Relaxed structures from a DFT study of P on Sb's site in Sb2S3 (Pnma)

They can include metastable forms and reference structures, such as a clean host or a free molecule. Learned potentials proposed many of the starting structures, and made any amorphous part.

A periodic cell (PS36Sb23), relaxed in r2SCAN+rVV10:
60
Lattice="0 0 -11.2231 0 -11.4668 0 -11.522 0 0" pbc="T T T"
Sb -7.764 -10.244 -11.139
Sb -3.765 -10.245 -11.14
Sb -5.758 -6.909 -10.515
Sb -9.591 -6.922 -10.405
Sb -1.912 -6.922 -10.41
S -9.621 -1.414 -10.181
S -5.785 -1.435 -10.176
S -1.948 -1.42 -10.182
S -5.76 -9.195 -9.507
S -9.578 -9.163 -9.421
S -1.939 -9.163 -9.433
Sb -7.714 -2.543 -8.941
Sb -3.844 -2.546 -8.939
Sb -0.017 -2.515 -8.922
S -3.858 -6.252 -8.71
S -11.52 -6.24 -8.674
S -7.651 -6.246 -8.708
S -7.69 -0.548 -7.374
S -3.854 -0.549 -7.375
S -0.011 -0.526 -7.377
Sb -11.503 -8.315 -7.22
Sb -7.652 -8.286 -7.218
Sb -3.844 -8.284 -7.216
S -9.608 -3.463 -6.617
S -5.761 -3.464 -6.595
S -1.918 -3.462 -6.616
S -9.574 -7.2 -5.94
S -5.745 -7.194 -5.908
S -1.91 -7.209 -5.936
Sb -9.608 -1.199 -5.638
Sb -5.772 -1.199 -5.62
Sb -1.936 -1.196 -5.64
Sb -11.515 -4.557 -4.859
Sb -7.664 -4.572 -4.86
Sb -3.841 -4.571 -4.856
S -0.024 -9.978 -4.635
S -7.744 -10.084 -4.484
S -3.829 -10.083 -4.477
S -7.684 -2.304 -3.874
S -3.846 -2.302 -3.869
S -0.004 -2.303 -3.862
Sb -9.627 -8.838 -3.416
Sb -1.937 -8.836 -3.41
Sb -5.783 -8.996 -3.192
S -9.596 -5.207 -3.1
S -5.755 -5.217 -3.101
S -1.912 -5.208 -3.098
S -5.772 -10.972 -1.691
S -9.84 -10.822 -1.739
S -1.689 -10.828 -1.739
Sb -9.59 -3.197 -1.571
Sb -5.748 -3.195 -1.584
Sb -1.902 -3.197 -1.572
S -11.521 -8.078 -1.017
S -7.695 -8.02 -0.991
S -3.832 -8.028 -1.005
P -0.008 -10.138 -0.51
S -11.501 -4.302 -0.316
S -7.659 -4.304 -0.31
S -3.828 -4.301 -0.311

A periodic cell (PS36Sb23, charge +2), relaxed in r2SCAN+rVV10 with forces of up to 0.15 eV/Å left:
60
Lattice="0 0 -11.2231 0 -11.4668 0 -11.522 0 0" pbc="T T T"
Sb -7.611 -10.253 -11.086
Sb -3.829 -10.225 -11.041
Sb -5.762 -6.874 -10.59
Sb -9.521 -6.902 -10.277
Sb -1.982 -6.889 -10.27
S -9.639 -1.45 -10.163
S -5.806 -1.414 -10.163
S -1.972 -1.481 -10.139
S -5.74 -9.214 -9.505
S -9.627 -9.175 -9.321
S -1.897 -9.168 -9.335
Sb -3.872 -2.555 -8.892
Sb -7.729 -2.539 -8.912
Sb -0.023 -2.544 -8.888
S -7.639 -6.281 -8.658
S -3.858 -6.282 -8.64
S 0 -6.264 -8.547
Sb -11.478 -8.503 -7.488
S -7.701 -0.554 -7.332
S -3.868 -0.556 -7.335
S -0.022 -0.543 -7.341
Sb -7.591 -8.361 -7.181
Sb -3.893 -8.351 -7.169
S -9.612 -3.466 -6.594
S -1.936 -3.468 -6.593
S -5.773 -3.472 -6.548
S -9.529 -7.262 -5.964
S -5.747 -7.169 -5.886
S -1.962 -7.24 -5.94
Sb -9.619 -1.219 -5.602
Sb -5.78 -1.209 -5.583
Sb -1.944 -1.216 -5.603
Sb -11.515 -4.557 -4.834
Sb -7.666 -4.556 -4.828
Sb -3.852 -4.549 -4.837
S -0.033 -9.949 -4.571
S -3.861 -10.063 -4.465
S -7.685 -10.044 -4.495
Sb -9.566 -8.584 -3.755
Sb -1.979 -8.562 -3.769
S -7.701 -2.305 -3.813
S -3.848 -2.302 -3.807
S -0.018 -2.323 -3.821
Sb -5.764 -8.92 -3.204
S -1.915 -5.25 -3.089
S -9.609 -5.245 -3.085
S -5.764 -5.236 -3.077
S -9.762 -10.953 -1.733
S -5.767 -10.92 -1.635
Sb -5.76 -3.234 -1.556
S -1.584 -11.078 -1.538
Sb -9.614 -3.265 -1.501
Sb -1.904 -3.281 -1.503
P -11.463 -10.055 -1.325
S -11.501 -8.098 -1.122
S -7.703 -7.997 -0.882
S -3.797 -8.014 -0.907
S -11.509 -4.393 -0.252
S -7.662 -4.355 -0.256
S -3.854 -4.36 -0.254

A periodic cell (PS36Sb23, charge -2), relaxed in r2SCAN+rVV10 with forces of up to 0.13 eV/Å left:
60
Lattice="0 0 -11.2231 0 -11.4668 0 -11.522 0 0" pbc="T T T"
Sb -3.663 -10.219 -11.203
Sb -5.715 -6.915 -10.392
Sb -9.542 -6.912 -10.336
Sb -1.937 -6.911 -10.32
S -9.624 -1.48 -10.181
S -5.806 -1.47 -10.182
S -1.974 -1.498 -10.179
S -5.76 -9.214 -9.455
S -1.948 -9.146 -9.289
S -9.5 -9.123 -9.242
Sb -7.71 -2.582 -8.919
Sb -3.881 -2.591 -8.908
Sb -0.027 -2.593 -8.939
S -3.864 -6.269 -8.563
S -11.501 -6.219 -8.578
S -7.609 -6.235 -8.563
Sb -11.454 -8.385 -7.374
S -7.696 -0.552 -7.402
S -3.862 -0.557 -7.411
S -0.02 -0.59 -7.428
Sb -3.873 -8.379 -7.074
Sb -7.621 -8.336 -7.145
S -1.946 -3.472 -6.655
S -9.605 -3.468 -6.646
S -5.775 -3.436 -6.584
S -9.607 -7.245 -5.906
S -1.854 -7.235 -5.91
S -5.722 -7.171 -5.792
Sb -9.591 -1.207 -5.656
Sb -1.931 -1.211 -5.661
Sb -5.761 -0.998 -5.578
Sb -7.644 -4.523 -4.925
Sb -3.922 -4.523 -4.941
S -0.017 -10.189 -4.761
Sb -0.008 -4.612 -4.814
S -3.982 -10.169 -4.69
S -7.617 -10.182 -4.603
S -7.716 -2.279 -3.88
S -3.842 -2.281 -3.875
S -0.015 -2.32 -3.891
Sb -10.007 -8.619 -3.555
Sb -1.474 -8.501 -3.635
Sb -5.775 -9.035 -3.471
S -9.606 -5.198 -3.111
S -5.773 -5.174 -3.137
S -1.924 -5.21 -3.115
S -5.715 -10.932 -1.682
S -9.894 -10.725 -1.697
S -1.609 -10.716 -1.639
Sb -9.596 -3.19 -1.561
Sb -5.756 -3.175 -1.596
Sb -1.905 -3.204 -1.581
S -7.694 -7.932 -0.903
S -3.777 -7.939 -0.868
S -11.478 -8.035 -0.686
P -11.488 -10.164 -0.363
S -11.502 -4.335 -0.327
S -7.667 -4.32 -0.342
S -3.845 -4.314 -0.347
Sb -7.655 -10.209 -0.021

A periodic cell (PS36Sb23, charge +1, atomic moments summing to 0.7 μB), relaxed in r2SCAN+rVV10 with forces of up to 0.23 eV/Å left:
60
Lattice="0 0 -11.2231 0 -11.4668 0 -11.522 0 0" pbc="T T T"
Sb -7.718 -10.234 -11.121
Sb -3.775 -10.231 -11.117
Sb -5.771 -6.911 -10.562
Sb -9.58 -6.896 -10.343
Sb -1.947 -6.899 -10.338
S -9.624 -1.416 -10.186
S -5.788 -1.43 -10.185
S -1.951 -1.423 -10.185
S -5.758 -9.208 -9.516
S -9.615 -9.175 -9.427
S -1.904 -9.178 -9.434
Sb -7.714 -2.537 -8.944
Sb -3.846 -2.541 -8.94
Sb -0.018 -2.52 -8.926
S -7.664 -6.275 -8.691
S -3.853 -6.285 -8.678
S -0.008 -6.248 -8.613
S -7.69 -0.553 -7.367
S -3.857 -0.551 -7.369
S -0.01 -0.537 -7.371
Sb -11.514 -8.371 -7.246
Sb -7.654 -8.332 -7.21
Sb -3.857 -8.331 -7.19
S -9.608 -3.469 -6.619
S -5.761 -3.473 -6.589
S -1.921 -3.469 -6.619
S -9.573 -7.237 -5.933
S -5.751 -7.21 -5.925
S -1.923 -7.242 -5.921
Sb -9.606 -1.213 -5.634
Sb -5.771 -1.211 -5.617
Sb -1.935 -1.211 -5.642
Sb -11.518 -4.556 -4.856
Sb -7.664 -4.569 -4.854
Sb -3.842 -4.566 -4.853
S -0.02 -9.985 -4.625
S -7.731 -10.088 -4.464
S -3.827 -10.09 -4.448
S -7.686 -2.309 -3.861
S -3.845 -2.306 -3.858
S -0.006 -2.309 -3.856
Sb -9.614 -8.771 -3.513
Sb -1.933 -8.775 -3.493
Sb -5.773 -8.975 -3.177
S -9.6 -5.222 -3.102
S -5.756 -5.231 -3.1
S -1.913 -5.223 -3.099
S -5.772 -10.955 -1.67
S -9.847 -10.789 -1.748
S -1.653 -10.798 -1.722
Sb -9.596 -3.221 -1.56
Sb -5.751 -3.213 -1.581
Sb -1.902 -3.221 -1.559
S -11.517 -7.964 -1.132
S -7.697 -7.997 -0.967
S -3.829 -8.009 -0.985
P -11.504 -9.979 -0.71
S -11.503 -4.326 -0.298
S -7.658 -4.323 -0.298
S -3.83 -4.319 -0.298

A periodic cell (PS36Sb23), relaxed in r2SCAN+rVV10:
60
Lattice="0 0 -11.2231 0 -11.4668 0 -11.522 0 0" pbc="T T T"
Sb -7.705 -10.285 -11.22
Sb -3.831 -10.28 -11.213
Sb -0.011 -10.293 -11.182
Sb -9.588 -6.936 -10.481
Sb -1.93 -6.933 -10.481
Sb -5.759 -6.892 -10.431
S -9.625 -1.452 -10.171
S -5.787 -1.444 -10.187
S -1.946 -1.446 -10.171
S -9.597 -9.188 -9.482
S -1.927 -9.19 -9.483
S -5.762 -9.13 -9.366
Sb -7.698 -2.539 -8.913
Sb -3.864 -2.537 -8.913
Sb -0.023 -2.541 -8.881
S -11.519 -6.249 -8.657
S -7.72 -6.226 -8.703
S -3.799 -6.226 -8.701
S -7.686 -0.529 -7.382
S -3.863 -0.529 -7.383
S -0.011 -0.516 -7.384
Sb -7.732 -8.284 -7.264
Sb -3.767 -8.282 -7.254
P -11.507 -7.849 -7.203
S -5.762 -3.456 -6.611
S -9.605 -3.44 -6.626
S -1.925 -3.443 -6.627
S -9.837 -7.169 -6.01
S -5.746 -7.234 -5.979
S -1.654 -7.177 -6.004
Sb -9.627 -1.178 -5.633
Sb -5.775 -1.187 -5.631
Sb -1.919 -1.179 -5.636
Sb -11.518 -4.558 -4.864
Sb -7.676 -4.573 -4.875
Sb -3.839 -4.57 -4.87
S -7.727 -10.004 -4.59
S -3.84 -10.006 -4.594
S -0.017 -10.111 -4.521
S -7.693 -2.315 -3.881
S -3.84 -2.312 -3.879
S -0.006 -2.281 -3.872
Sb -9.658 -8.98 -3.293
Sb -1.902 -8.977 -3.302
Sb -5.783 -8.932 -3.329
S -9.598 -5.231 -3.119
S -5.758 -5.214 -3.127
S -1.913 -5.23 -3.117
S -5.769 -10.925 -1.779
S -9.582 -10.957 -1.732
S -1.953 -10.95 -1.728
Sb -9.594 -3.225 -1.587
Sb -5.749 -3.198 -1.591
Sb -1.901 -3.223 -1.587
S -0.003 -8.053 -1.002
S -7.665 -8.005 -0.966
S -3.862 -8.002 -0.964
S -11.505 -4.326 -0.316
S -7.659 -4.312 -0.322
S -3.829 -4.311 -0.324

A periodic cell (PS36Sb23, charge +2), relaxed in r2SCAN+rVV10 with forces of up to 0.11 eV/Å left:
60
Lattice="0 0 -11.2231 0 -11.4668 0 -11.522 0 0" pbc="T T T"
Sb -3.765 -10.385 -11.215
Sb -11.489 -10.337 -11.085
Sb -2.003 -7.034 -10.558
Sb -9.494 -7.038 -10.549
Sb -5.745 -6.829 -10.376
S -9.608 -1.48 -10.231
S -5.793 -1.507 -10.222
S -1.972 -1.478 -10.223
S -9.642 -9.228 -9.441
S -1.864 -9.23 -9.439
S -5.74 -9.102 -9.243
Sb -7.701 -2.572 -8.948
Sb -3.868 -2.572 -8.946
Sb -0.023 -2.52 -8.909
S -7.732 -6.264 -8.695
S -3.761 -6.265 -8.7
S -11.499 -5.923 -8.462
Sb -7.612 -8.401 -7.4
Sb -3.842 -8.411 -7.408
S -7.697 -0.557 -7.423
S -3.866 -0.557 -7.424
S -0.017 -0.478 -7.424
S -5.773 -3.466 -6.663
P -11.504 -6.654 -6.624
S -9.657 -3.432 -6.629
S -1.886 -3.44 -6.639
S -5.731 -7.361 -6.031
S -9.807 -7.422 -5.885
S -1.696 -7.378 -5.887
Sb -9.618 -1.131 -5.692
Sb -1.951 -1.138 -5.696
Sb -5.785 -1.222 -5.615
Sb -7.676 -4.594 -4.942
Sb -3.852 -4.587 -4.942
Sb -11.519 -4.423 -4.873
S -3.825 -10.056 -4.603
S -7.73 -10.029 -4.596
S -0.001 -10.2 -4.389
S -7.689 -2.34 -3.926
S -3.856 -2.336 -3.928
S -0.014 -2.213 -3.864
Sb -5.771 -8.937 -3.458
Sb -1.896 -9.054 -3.225
Sb -9.654 -9.028 -3.207
S -5.766 -5.276 -3.2
S -9.662 -5.238 -3.229
S -1.865 -5.24 -3.227
S -5.754 -10.878 -1.756
S -9.517 -11.032 -1.687
S -1.983 -11.033 -1.684
Sb -5.756 -3.291 -1.649
Sb -1.896 -3.253 -1.606
Sb -9.62 -3.25 -1.599
S -11.511 -8.147 -1.017
S -7.658 -8.012 -0.867
S -3.84 -8.011 -0.859
S -7.694 -4.398 -0.376
S -3.813 -4.402 -0.38
S -11.515 -4.348 -0.341
Sb -7.698 -10.387 -0.021

A periodic cell (PS36Sb23, charge -1, atomic moments summing to 0.5 μB), relaxed in r2SCAN+rVV10:
60
Lattice="0 0 -11.2231 0 -11.4668 0 -11.522 0 0" pbc="T T T"
Sb -11.515 -10.277 -11.189
Sb -7.693 -10.266 -11.211
Sb -3.838 -10.27 -11.202
Sb -9.542 -6.941 -10.46
Sb -1.923 -6.939 -10.494
Sb -5.75 -6.913 -10.425
S -5.797 -1.454 -10.202
S -9.63 -1.446 -10.184
S -1.953 -1.444 -10.175
S -9.615 -9.206 -9.512
S -1.887 -9.197 -9.515
S -5.757 -9.16 -9.427
Sb -7.705 -2.554 -8.936
Sb -3.866 -2.549 -8.923
Sb -0.028 -2.54 -8.901
S -3.772 -6.255 -8.724
S -7.699 -6.233 -8.705
S -0.003 -6.247 -8.663
S -7.698 -0.534 -7.411
S -3.879 -0.526 -7.413
S -0.017 -0.51 -7.401
Sb -3.699 -8.263 -7.151
P -0.008 -7.808 -7.159
Sb -7.678 -8.197 -7.046
S -1.94 -3.425 -6.655
S -9.615 -3.431 -6.63
S -5.777 -3.445 -6.631
S -5.675 -7.174 -5.958
S -9.947 -7.101 -5.954
S -1.704 -7.143 -5.988
Sb -5.795 -1.161 -5.67
Sb -9.649 -1.156 -5.648
Sb -1.939 -1.17 -5.644
Sb -7.687 -4.567 -4.892
Sb -3.848 -4.561 -4.882
Sb -11.515 -4.55 -4.882
S -7.679 -10.004 -4.614
S -3.831 -10.02 -4.614
S -0.009 -10.085 -4.537
S -7.698 -2.302 -3.894
S -3.842 -2.294 -3.894
S -0.019 -2.253 -3.888
Sb -9.673 -8.974 -3.288
Sb -1.911 -8.989 -3.274
Sb -5.769 -8.938 -3.349
S -9.614 -5.207 -3.136
S -5.762 -5.204 -3.142
S -1.922 -5.215 -3.127
S -9.56 -10.955 -1.76
S -5.76 -10.919 -1.784
S -1.966 -10.965 -1.748
Sb -9.599 -3.187 -1.611
Sb -5.755 -3.18 -1.615
Sb -1.909 -3.203 -1.61
S -11.506 -8.066 -1.069
S -7.668 -7.997 -0.98
S -3.839 -8.006 -0.987
S -7.673 -4.292 -0.361
S -3.835 -4.294 -0.351
S -11.508 -4.3 -0.34

A periodic cell (PS36Sb23, charge +1, atomic moments summing to 0.6 μB), relaxed in r2SCAN+rVV10 with forces of up to 0.14 eV/Å left:
60
Lattice="0 0 -11.2231 0 -11.4668 0 -11.522 0 0" pbc="T T T"
Sb -0.007 -10.283 -11.098
Sb -9.541 -6.932 -10.56
Sb -1.983 -6.934 -10.569
Sb -5.762 -6.841 -10.41
S -9.616 -1.442 -10.174
S -5.787 -1.439 -10.193
S -1.955 -1.437 -10.174
S -9.632 -9.151 -9.464
S -1.897 -9.152 -9.462
S -5.75 -9.083 -9.281
Sb -7.697 -2.525 -8.909
Sb -3.865 -2.521 -8.907
Sb -0.023 -2.508 -8.869
S -7.728 -6.216 -8.711
S -3.788 -6.207 -8.713
S -11.511 -6.108 -8.711
Sb -3.839 -8.311 -7.362
S -7.684 -0.517 -7.376
S -3.869 -0.511 -7.381
S -0.012 -0.48 -7.383
Sb -7.67 -8.318 -7.347
P -11.5 -7.55 -7.218
S -9.611 -3.421 -6.632
S -5.765 -3.447 -6.609
S -1.919 -3.422 -6.639
S -5.754 -7.273 -6.007
S -9.845 -7.238 -6.018
S -1.625 -7.243 -6.02
Sb -9.627 -1.163 -5.637
Sb -5.779 -1.177 -5.62
Sb -1.929 -1.164 -5.644
Sb -7.682 -4.563 -4.885
Sb -3.849 -4.56 -4.882
Sb -0.001 -4.55 -4.844
S -7.729 -10.013 -4.584
S -3.837 -10.015 -4.59
S -0.011 -10.142 -4.447
S -7.699 -2.314 -3.882
S -3.842 -2.311 -3.883
S -0.01 -2.287 -3.866
Sb -5.781 -8.93 -3.382
Sb -1.908 -9.01 -3.256
Sb -9.653 -9.007 -3.241
S -9.603 -5.239 -3.12
S -5.759 -5.216 -3.143
S -1.915 -5.24 -3.119
S -5.764 -10.912 -1.769
S -9.557 -10.983 -1.691
S -1.971 -10.977 -1.693
Sb -9.6 -3.235 -1.584
Sb -5.75 -3.21 -1.59
Sb -1.906 -3.236 -1.586
S -0.004 -8.076 -1.002
S -7.647 -8.015 -0.929
S -3.873 -8.009 -0.932
S -11.51 -4.321 -0.307
S -7.658 -4.32 -0.32
S -3.834 -4.322 -0.318
Sb -7.707 -10.329 -0.015
Sb -3.817 -10.321 -0.007

A periodic cell (PS36Sb23, charge +2), relaxed in r2SCAN+rVV10:
60
Lattice="0 0 -11.2231 0 -11.4668 0 -11.522 0 0" pbc="T T T"
Sb -0.122 -10.315 -11.206
Sb -3.859 -10.319 -11.146
Sb -2.149 -6.934 -10.68
Sb -5.909 -6.865 -10.426
Sb -9.658 -6.764 -10.326
S -5.805 -1.455 -10.201
S -9.612 -1.418 -10.161
S -1.957 -1.399 -10.198
S -2.01 -9.193 -9.569
S -5.711 -9.129 -9.314
Sb -7.71 -2.527 -8.895
Sb -3.859 -2.486 -8.893
Sb -0.024 -2.435 -8.857
S -10.244 -8.79 -8.782
S -3.807 -6.248 -8.733
S -7.69 -6.224 -8.648
S -11.46 -5.795 -8.614
Sb -3.895 -8.411 -7.536
P -11.147 -7.409 -7.406
S -7.688 -0.516 -7.36
S -3.872 -0.475 -7.38
S -0.024 -0.434 -7.346
Sb -7.695 -8.357 -7.166
S -1.935 -3.39 -6.653
S -9.626 -3.398 -6.629
S -5.75 -3.421 -6.623
S -1.276 -7.792 -6.38
S -5.739 -7.311 -5.982
S -9.663 -7.143 -5.973
Sb -9.624 -1.151 -5.613
Sb -5.796 -1.168 -5.608
Sb -1.935 -1.148 -5.638
Sb -3.851 -4.561 -4.903
Sb -7.686 -4.529 -4.908
Sb -0.001 -4.549 -4.862
S -7.733 -9.953 -4.645
S -3.819 -10.006 -4.5
S -11.49 -10.197 -4.345
S -7.686 -2.291 -3.877
S -3.855 -2.337 -3.854
S -0.019 -2.3 -3.863
Sb -5.788 -8.825 -3.48
Sb -9.656 -8.986 -3.203
Sb -1.862 -8.971 -3.234
S -9.605 -5.225 -3.154
S -5.765 -5.242 -3.166
S -1.917 -5.282 -3.143
S -9.54 -11.032 -1.766
S -5.827 -10.901 -1.818
S -1.936 -10.962 -1.671
Sb -5.751 -3.274 -1.592
Sb -1.911 -3.278 -1.618
Sb -9.609 -3.245 -1.587
S -11.498 -8.07 -0.981
S -3.908 -8.029 -0.985
S -7.804 -8.075 -0.711
S -7.694 -4.369 -0.311
S -3.816 -4.362 -0.31
S -11.5 -4.325 -0.314
Sb -7.651 -10.492 -0.165

A periodic cell (PS36Sb23, charge -1, atomic moments summing to 0.5 μB), relaxed in r2SCAN+rVV10 with forces of up to 0.16 eV/Å left:
60
Lattice="0 0 -11.2231 0 -11.4668 0 -11.522 0 0" pbc="T T T"
Sb -1.947 -6.964 -10.464
Sb -9.593 -6.949 -10.545
Sb -5.75 -6.91 -10.478
S -9.611 -1.456 -10.186
S -5.759 -1.449 -10.182
S -1.928 -1.434 -10.173
S -9.597 -9.199 -9.552
S -5.78 -9.176 -9.509
S -1.905 -9.224 -9.516
Sb -7.672 -2.554 -8.916
Sb -3.84 -2.557 -8.933
Sb -11.517 -2.543 -8.907
S -7.686 -6.26 -8.771
S -3.828 -6.252 -8.739
S -11.459 -6.276 -8.65
S -3.835 -0.557 -7.384
S -7.674 -0.537 -7.404
S 0 -0.525 -7.397
Sb -7.661 -8.284 -7.258
P -11.286 -7.852 -7.236
Sb -3.792 -8.225 -7.083
S -5.759 -3.459 -6.647
S -1.896 -3.467 -6.612
S -9.59 -3.437 -6.642
S -9.683 -7.163 -6.067
S -5.815 -7.166 -5.955
S -2.119 -7.066 -5.771
Sb -9.614 -1.158 -5.677
Sb -5.745 -1.212 -5.631
Sb -1.931 -1.194 -5.618
Sb -11.441 -4.571 -4.888
Sb -7.588 -4.57 -4.877
Sb -3.714 -4.628 -4.886
S -7.72 -10.019 -4.622
S -3.861 -10.05 -4.61
S -0.03 -10.037 -4.625
S -11.494 -2.304 -3.896
S -7.655 -2.313 -3.883
S -3.816 -2.299 -3.879
Sb -1.942 -8.905 -3.409
Sb -9.678 -8.992 -3.32
Sb -5.811 -8.97 -3.317
S -9.565 -5.226 -3.123
S -5.733 -5.235 -3.117
S -1.879 -5.189 -3.114
S -9.605 -10.977 -1.803
S -5.762 -10.955 -1.802
S -1.95 -10.941 -1.806
Sb -9.569 -3.214 -1.591
Sb -5.724 -3.2 -1.636
Sb -1.887 -3.165 -1.599
S -0.004 -8.043 -1.055
S -7.677 -8.037 -1.04
S -3.825 -8.004 -1.01
S -11.496 -4.302 -0.334
S -7.64 -4.298 -0.339
S -3.796 -4.281 -0.344
Sb -7.726 -10.291 -0.004
Sb -3.819 -10.285 -0.038
Sb -0.058 -10.298 -0.045

A periodic cell (PS36Sb23, charge -1, atomic moments summing to 0.5 μB), relaxed in r2SCAN+rVV10 with forces of up to 0.12 eV/Å left:
60
Lattice="0 0 -11.2231 0 -11.4668 0 -11.522 0 0" pbc="T T T"
Sb -7.705 -10.307 -11.206
Sb -9.576 -6.961 -10.549
Sb -1.939 -6.985 -10.446
Sb -5.727 -6.931 -10.449
S -9.635 -1.469 -10.161
S -5.781 -1.462 -10.141
S -1.949 -1.448 -10.138
S -9.592 -9.203 -9.531
S -5.778 -9.194 -9.482
S -1.9 -9.245 -9.492
Sb -7.693 -2.566 -8.871
Sb -3.865 -2.569 -8.888
Sb -0.015 -2.552 -8.877
S -7.679 -6.273 -8.761
S -3.822 -6.275 -8.708
S -11.45 -6.285 -8.64
S -7.708 -0.541 -7.377
S -0.02 -0.536 -7.368
Sb -7.672 -8.304 -7.268
P -11.247 -7.879 -7.27
S -3.852 -0.567 -7.349
Sb -3.814 -8.237 -7.024
S -5.79 -3.457 -6.628
S -1.918 -3.48 -6.578
S -9.612 -3.447 -6.607
S -9.671 -7.186 -6.063
S -5.843 -7.188 -5.932
Sb -9.644 -1.164 -5.652
S -2.227 -7.048 -5.647
Sb -5.769 -1.219 -5.591
Sb -1.962 -1.209 -5.577
Sb -11.469 -4.577 -4.855
Sb -7.62 -4.575 -4.844
Sb -3.736 -4.65 -4.848
S -3.869 -10.083 -4.571
S -7.73 -10.037 -4.597
S -0.045 -10.041 -4.607
S -11.517 -2.312 -3.863
S -7.671 -2.32 -3.852
S -3.847 -2.294 -3.846
Sb -1.953 -8.908 -3.391
Sb -9.688 -9.005 -3.291
Sb -5.824 -9 -3.287
S -5.757 -5.251 -3.081
S -9.587 -5.234 -3.094
S -1.901 -5.186 -3.079
S -9.605 -10.99 -1.779
S -5.764 -10.98 -1.769
S -1.944 -10.963 -1.771
Sb -9.587 -3.221 -1.553
Sb -5.746 -3.218 -1.605
Sb -1.905 -3.161 -1.559
S -7.674 -8.057 -1.031
S 0 -8.06 -1.028
S -3.822 -8.031 -0.98
S -11.516 -4.314 -0.309
S -7.664 -4.313 -0.306
S -3.812 -4.291 -0.311
Sb -3.796 -10.314 -0.005
Sb -0.051 -10.318 -0.017

A periodic cell (PS36Sb23, charge -2), relaxed in r2SCAN+rVV10 with forces of up to 0.14 eV/Å left:
60
Lattice="0 0 -11.2231 0 -11.4668 0 -11.522 0 0" pbc="T T T"
Sb -9.652 -6.785 -10.33
Sb -5.674 -6.797 -10.297
Sb -1.88 -6.759 -10.336
S -9.572 -1.395 -10.227
S -5.765 -1.391 -10.23
S -1.903 -1.425 -10.227
S -9.569 -9.159 -9.655
S -1.92 -9.139 -9.659
S -5.804 -9.163 -9.614
Sb -11.505 -2.556 -8.976
Sb -3.838 -2.565 -9.029
Sb -7.669 -2.532 -9.008
S -11.497 -6.254 -8.739
S -7.683 -6.181 -8.696
S -3.811 -6.227 -8.722
S -11.467 -0.543 -7.451
S -7.646 -0.554 -7.411
S -3.824 -0.556 -7.448
Sb -7.66 -8.207 -6.922
Sb -3.277 -8.885 -6.782
S -9.573 -3.469 -6.659
S -5.701 -3.469 -6.684
S -1.872 -3.46 -6.731
P -0.634 -8.925 -6.473
S -1.724 -7.181 -5.871
S -5.755 -7.118 -5.874
Sb -1.86 -1.178 -5.778
S -9.404 -7.007 -5.742
Sb -9.498 -1.215 -5.63
Sb -5.762 -1.23 -5.637
Sb -7.738 -4.77 -4.979
Sb -11.505 -4.55 -4.915
Sb -3.909 -4.588 -4.932
S -7.697 -9.981 -4.62
S -3.779 -10.046 -4.57
S -0.18 -9.955 -4.64
S -7.649 -2.311 -3.965
S -3.818 -2.32 -3.952
S -11.486 -2.28 -3.926
Sb -5.807 -8.853 -3.297
Sb -9.529 -8.783 -3.278
S -9.57 -5.152 -3.134
S -5.724 -5.186 -3.144
S -1.886 -5.159 -3.141
Sb -1.967 -8.792 -3.011
S -5.72 -10.952 -1.906
S -9.671 -10.93 -1.931
S -1.927 -10.927 -1.812
Sb -9.52 -3.082 -1.676
Sb -5.721 -3.115 -1.698
Sb -1.857 -3.119 -1.674
S -7.699 -8.037 -1.33
S -0.005 -8.012 -1.171
S -3.879 -8.017 -1.149
S -11.437 -4.19 -0.418
S -7.618 -4.214 -0.395
S -3.794 -4.193 -0.402
Sb -7.717 -10.208 -0.143
Sb -11.494 -10.22 -0.041
Sb -3.884 -10.227 -0.031

A periodic cell (PS36Sb23, charge -2), relaxed in r2SCAN+rVV10 with forces of up to 0.20 eV/Å left:
60
Lattice="0 0 -11.2231 0 -11.4668 0 -11.522 0 0" pbc="T T T"
Sb -2.102 -7.327 -10.487
Sb -9.664 -6.965 -10.388
Sb -5.906 -6.849 -10.374
S -9.652 -1.476 -10.161
S -5.819 -1.466 -10.164
S -1.98 -1.44 -10.208
S -9.586 -9.231 -9.474
S -5.714 -9.146 -9.541
Sb -7.72 -2.609 -8.903
Sb -3.885 -2.569 -8.944
Sb -0.072 -2.545 -8.915
S -1.484 -9.057 -8.808
S -3.905 -6.274 -8.714
S -7.712 -6.24 -8.658
S -11.486 -6.176 -8.558
P -0.249 -7.897 -7.392
S -7.711 -0.588 -7.396
S -3.85 -0.548 -7.411
S -0.025 -0.539 -7.413
Sb -3.861 -8.275 -7.198
Sb -7.676 -8.288 -6.983
S -5.762 -3.445 -6.66
S -9.634 -3.494 -6.615
S -1.929 -3.454 -6.619
S -1.833 -7.184 -6.056
S -5.693 -7.165 -5.87
Sb -1.901 -1.157 -5.698
S -9.257 -7.056 -5.624
Sb -9.535 -1.167 -5.596
Sb -5.76 -1.214 -5.623
Sb -7.815 -4.617 -4.897
Sb -0.068 -4.547 -4.896
S -7.978 -10.196 -4.782
Sb -3.925 -4.582 -4.834
S -0.049 -10.063 -4.702
S -3.835 -10.002 -4.58
S -7.706 -2.262 -3.89
S -3.888 -2.302 -3.893
S -0.043 -2.31 -3.86
Sb -9.663 -8.918 -3.56
Sb -1.883 -8.96 -3.376
Sb -5.763 -8.994 -3.186
S -9.624 -5.173 -3.107
S -5.783 -5.226 -3.099
S -1.965 -5.21 -3.117
S -9.574 -10.984 -1.785
S -5.834 -11.029 -1.824
S -1.863 -10.904 -1.807
Sb -9.62 -3.153 -1.599
Sb -5.753 -3.209 -1.586
Sb -1.921 -3.197 -1.575
S -4.103 -7.988 -1.511
S -7.725 -8.001 -0.978
S -0.028 -8.048 -0.929
S -7.69 -4.29 -0.339
S -3.833 -4.308 -0.308
S -0.002 -4.314 -0.35
Sb -11.331 -10.346 -0.097
Sb -7.602 -10.293 -0.059
Sb -3.588 -9.905 -0.013
